When Ag2 Pd1 Zr1 (space group I4/mmm, #139) is calculated with PBEsol (remark: without LO-TO splitting), the highest zone-center phonon is 199 cm-1. We ran PBEsol on Cu1 Ga1 Mg2 Sr1 (space group I4mm, #107) (remark: without LO-TO splitting) and found that its highest zone-center phonon is 251 cm-1. We ran PET-OMat-S (machine-learned potential) on Cu4 Ni1 Zr1 (space group F4̄3m, #216) (remark: without LO-TO splitting) and found that its highest zone-center phonon is 357 cm-1. When In1 Sb2 Sn1 (space group Cmmm, #65) is calculated with HSE06 (remark: without LO-TO splitting), the highest zone-center phonon is 130 cm-1. When La6MoO12 (space group R-3) (at 4 GPa) is calculated with r2SCAN (remark: without LO-TO splitting), the highest zone-center phonon is 741 cm-1. When Ga1 Pt1 Sr1 Zn2 (space group Imm2, #44) is calculated with PET-MAD-S 1.6 (machine-learned potential) (remark: without LO-TO splitting), the highest zone-center phonon is 199 cm-1. When ordered PbGeS₀.₅Te₁.₅ (space group R3m, #160) (ε_biax = +1.2% in the (0001) plane) is calculated with r2SCAN (remark: without LO-TO splitting), the highest zone-center phonon is 199 cm-1. We ran r2SCAN on ordered Cs₁.₅Rb₀.₅Se (space group P4̄m2, #115) (remark: without LO-TO splitting) and found that its highest zone-center phonon is 106 cm-1. We ran r2SCAN on MgLa2TiO6 (space group C2/m) (+2.4% uniaxial strain along [001], other dimensions held) (remark: without LO-TO splitting) and found that its highest zone-center phonon is 701 cm-1. In the lab, unstrained MgLa2TiO6 (P21/c) shows a highest zone-centre phonon of 722.2 cm⁻¹ (powder, Raman). When Hf3 Mg1 N4 (space group Pm3̄m, #221) (+3.6% [001]/[110] shear strain) is calculated with PET-OMAD-S (machine-learned potential) (remark: without LO-TO splitting), the highest zone-center phonon is 552 cm-1. When Ag3 Cd1 (space group Pm3̄m, #221) is calculated with HSE12 (remark: without LO-TO splitting), the highest zone-center phonon is 148 cm-1. We ran r2SCAN+D3(BJ)-ATM on Fr1 O4 Rb2 Ta1 (space group I4̄2m, #121) (ε_biax = -1% in the (001) plane) (remark: without LO-TO splitting) and found that its highest zone-center phonon is 837 cm-1. We ran HSE06 on Br4 Cl2 Cs1 Li1 Sn1 (space group C2, #5) (-3% equibiaxial strain in (001), other strain components zero) (remark: without LO-TO splitting) and found that its highest zone-center phonon is 305 cm-1. When F6 Ge1 In1 Li1 (space group P312, #149) is calculated with PBEsol (remark: without LO-TO splitting), the highest zone-center phonon is 569 cm-1. We ran SevenNet-l3i5 (machine-learned potential) on Cu1 Ni1 Te1 (space group F4̄3m, #216) (at 15 GPa) (remark: without LO-TO splitting) and found that its highest zone-center phonon is 212 cm-1. We ran r2SCAN on F6 Ga1 Sc1 (space group R3̄, #148) (remark: without LO-TO splitting) and found that its highest zone-center phonon is 651 cm-1.